Calculated properties

InRuBa₂O₆ (space group Fm-3m, #225), (111) in-plane biaxial strain of +1% by r2SCAN+D3(BJ)-ATM (remark: not the ground state) => net magnetic moment μ 0.30 Bohr magnetons per atom
Sn₄Cr (space group Im-3m, #229) by HISS => net magnetic moment μ 0.66 Bohr magnetons per atom
D019 SnFe₃ by AM05 => net magnetic moment μ 1.65 Bohr magnetons per atom; vs measured: net moment = 1.7 μB/atom (at 2 K, by SQUID magnetometry, on a single crystal)
MnAuS₂ (space group R-3m, #166), at the lattice parameters of AuCoS₂ by DFT-LDA => net magnetic moment μ 0.50 Bohr magnetons per atom